- GeSSe, two-dimensional (2D) nanosheet, in-plane ε$_{xx}$ = ε$_{yy}$ = +1.6%: HSE06 hybrid DFT calculated smallest direct gap 1.487 eV
- Ge3Si3N8 [Pm]: HSE06@PBE calculated smallest direct gap 4.656 eV
- ordered Zr$_{0.5}$Ti$_{0.5}$O$_2$ [#11], at 9 GPa: DFT-LDA calculated smallest direct gap 2.807 eV; vs measured: Zr0.5Ti0.5O2 (alloy, Pbcn) at ambient pressure: band gap = 3.65 eV (diffuse reflectance at room temperature)
- Zr$_2$GeO$_6$ [#71], at the lattice parameters of Zr$_2$HfO$_6$: DFT (PBE) calculated smallest direct gap 0.930 eV
- trigonal Se [#154]: r²SCAN+rVV10 (remark: doubtful: it relaxed to a cell whose proportions differ from the given one's by over 8%) calculated smallest direct gap 1.221 eV; vs measured: smallest direct gap = 1.95 eV (at an unstated temperature)
- rock-salt SrO: GW (G₀W₀@PBE) calculated smallest direct gap 5.061 eV; vs measured: smallest direct gap = 5.79 eV (NaCl structure, 2 K, at X)
- wurtzite GaSb, -1% (10$\bar{1}$0) biaxial strain: DFT (PBEsol) (remark: doubtful: the gap is so narrow that the bands may be crossed or inverted) calculated smallest direct gap 0.015 eV; vs measured: GaSb (P63mc): band gap = 0.84 eV (nanostructure, monochromated valence EELS onset)
- ordered Ga$_{0.5}$Al$_{0.5}$N [#156], -0.75% strain applied along the [11$\bar{2}$0] axis: GW (G₀W₀@PBE) calculated smallest direct gap 4.471 eV
- wurtzite LiBr: GW (G₀W₀@PBE) calculated smallest direct gap 7.570 eV; vs measured: LiBr (Fm-3m): band gap = 7.6 eV
- SnHf$_3$O$_8$ [#156], -2% (10$\bar{1}$0) biaxial strain: DFT (PBE) calculated smallest direct gap 4.039 eV
- K2O [Fm-3m]: PBEsol0 calculated smallest direct gap 4.835 eV
- Ga$_2$AlPAs$_2$ [#44], +1% (001) biaxial strain: GW (G₀W₀@PBEsol) calculated smallest direct gap 1.780 eV